{"formula": "GeSi2N4", "sg": "P21/m", "xc": "mBEEF", "computed largest E_g near the Fermi energy [eV]": 4.324, "computed occupied-unoccupied gap [eV]": 4.324}
{"formula": "SrGeN2 (0 0 1) surface", "sg": "P2_1/c, #14", "case": "7.9 Å film", "xc": "SCAN+rVV10", "computed min. direct gap [eV]": 1.638}
{"formula": "Cu2O3", "sg": "Fdd2", "case": "(010) surface, 8.9 Å film", "xc": "HISS", "computed E_gap [eV]": 2.02}
{"formula": "WTiO4", "sg": "P2_1, #4", "xc": "HSE06", "computed largest E_g near the Fermi energy [eV]": 2.621, "computed occupied-unoccupied gap [eV]": 0.515}
{"formula": "Sc3IrGa5", "sg": "P31m, #157", "case": "neutral antisite iridium on the scandium sublattice, 27-atom cell", "xc": "r2SCAN+SOC", "electronic DOS in a window of about ±0.4 eV centered on the Fermi energy [states/eV per atom]": 0.343}
{"formula": "Hf2TaSe3Te3", "sg": "Cm, #8", "xc": "HSEsol", "electronic DOS in a window of about ±0.4 eV centered on the Fermi energy [states/eV per atom]": 0.309}
{"formula": "Nb3Ru5B2", "sg": "P4/mbm, #127", "case": "neutral niobium vacancy (8-fold site), 40-atom cell", "xc": "BEEF-vdW", "electronic DOS in a window of about ±0.4 eV centered on the Fermi energy [states/eV per atom]": 0.469}
{"formula": "ordered Hf0.5Zr0.5N (11-20) surface", "sg": "P-6m2, #187", "case": "9.4 Å film", "xc": "optB88-vdW", "E_vac − E_F [eV]": 3.93}
{"formula": "KBa2BiO5 (1 0 0) surface", "sg": "Immm, #71", "case": "8.6 Å film", "xc": "HISS+SOC", "computed E_gap [eV]": 3.45}
{"formula": "double perovskite strontium aluminum tantalate", "case": "gallium atom occupying an aluminum lattice site, 1 in 4", "xc": "r2SCAN+rVV10", "remark": "doubtful: it includes the strain energy of another functional's geometry", "substitution energy [eV]": 3.40}
{"formula": "CrPd3Au (0 0 1) surface", "sg": "C2/c, #15", "case": "9.0 Å film", "xc": "HSE06", "remark": "not the ground state", "computed E_gap [eV]": 0.00}
{"formula": "Hf3S2Se3Te", "sg": "Cm, #8", "case": "neutral native tellurium interstitial, 27-atom cell", "xc": "HSE06+D3(BJ)", "computed largest E_g near the Fermi energy [eV]": 0.874, "computed occupied-unoccupied gap [eV]": 0.874}
{"formula": "Na12Np4O15N", "sg": "Cmm2, #35", "xc": "PBEsol+U", "largest atomic spin magnetic moment [Bohr magnetons]": 2.234}
{"formula": "Sr2ScO3F", "sg": "P4/nmm, #129", "experiment": "Sr2ScO3F (K2MgF4-type layered perovskite, I4/mmm): band gap = 5.38 eV (powder, diffuse reflectance spectroscopy)", "xc": "SOGGA", "computed E_gap [eV]": 3.58}
{"formula": "Ba2In2O5 (barium indate)", "sg": "C2/m, #12", "experiment": "Ba2In2O5 (Ima2): optical gap = 2.94 eV (at an unstated temperature, by diffuse reflectance spectroscopy, on a polycrystal)", "xc": "HISS", "computed E_gap [eV]": 3.98}
{"formula": "TaW3N4", "sg": "Pmm2, #25", "case": "neutral tantalum vacancy, 32-atom cell, from the pure elements", "xc": "r2SCAN", "E_form [eV]": 0.23}
{"formula": "SrCaIn2Al2Se8", "sg": "P422", "xc": "PBEsol", "hole effective mass (harmonic mean over directions) [m0]": 0.712}
{"formula": "AgGa7", "sg": "Fm-3m, #225", "case": "neutral hydrogen interstitial, 32-atom cell", "xc": "PBEsol", "largest host-atom relaxation distance [Å]": 0.174}
{"formula": "ordered SrPd2Ge1.5Si0.5", "sg": "P-4m2, #115", "case": "copper atom occupying a palladium lattice site (site 3 of 3), 1 in 16", "xc": "r2SCAN", "electronic DOS in a window of about ±0.4 eV centered on the Fermi energy [states/eV per atom]": 0.447}
{"formula": "WTi2O6 (10-10) surface", "sg": "P-31m, #162", "case": "4.3 Å film", "xc": "HSE06", "ionization energy [eV]": 3.28}
{"formula": "Bi2S2Te", "sg": "R3m, #160", "xc": "r2SCAN+D3(BJ)", "formation enthalpy [eV/atom]": -0.41}
{"formula": "vacancy-ordered double perovskite rubidium hexabromopalladate", "sg": "Fm-3m, #225", "experiment": "volume = 27.94 Å³/atom (diffraction)", "xc": "r2SCAN+D3(BJ)-ATM", "volume per atom [Å^3/atom]": 31.0}
{"formula": "HfZr3VN5", "sg": "I4mm", "case": "(110) surface, 6.7 Å film", "xc": "HSE06", "remark": "not the ground state; doubtful: it includes the strain energy of another functional's geometry", "surface energy γ [J m-2]": 1.68}
{"formula": "LaBiO2IBr", "sg": "Imm2, #44", "xc": "SevenNet-l3i5+D3(BJ) (machine-learned potential)", "formation enthalpy [eV/atom]": -2.15}
{"formula": "GeGa2O4", "sg": "Ama2, #40", "case": "tin atom occupying a gallium lattice site, 1 in 12", "xc": "r2SCAN", "substitution energy [eV]": 2.53}
{"formula": "ZnB2C8N8 (zinc tetracyanoborate)", "sg": "P-3m1, #164", "case": "two-dimensional (2D) nanosheet, 2 layers", "xc": "rev-vdW-DF2", "EA [eV]": 5.13}
{"formula": "NiAgCu3 (11-20) surface", "sg": "R3m, #160", "case": "3.9 Å film", "xc": "PET-OMat-S (machine-learned potential)", "surface energy γ [J m-2]": 1.48}
{"formula": "Ca2AsH (0 0 1) surface", "sg": "P4/nmm, #129", "case": "8.1 Å film", "xc": "HSE03", "ionization energy [eV]": 3.29}
{"formula": "Nb14MoRh", "sg": "P4/mmm, #123", "case": "neutral niobium vacancy (site 2 of 5), 32-atom cell, from the pure elements", "xc": "AM05", "remark": "doubtful: it includes the strain energy of another functional's geometry", "E_form [eV]": 2.81}
{"formula": "2H-niobium diselenide", "sg": "P6_3/mmc, #194", "case": "arsenic atom occupying a selenium lattice site, 1 in 16", "xc": "r2SCAN+D3(BJ)", "remark": "doubtful: the cells may differ in a second way, such as a distortion that only some of them made, so their differences needn't come from the stated change", "electronic DOS in a window of about ±0.4 eV centered on the Fermi energy [states/eV per atom]": 0.661}
{"formula": "Y2TaPt9", "sg": "P4/mmm, #123", "case": "zirconium atom occupying an yttrium lattice site, 1 in 4", "xc": "PBEsol", "substitution energy [eV]": -0.16}
{"formula": "Pd6Cu2B", "sg": "Fm-3m, #225", "case": "silver atom occupying a palladium lattice site, 1 in 24", "xc": "PBEsol", "remark": "doubtful", "substitution energy [eV]": 0.41}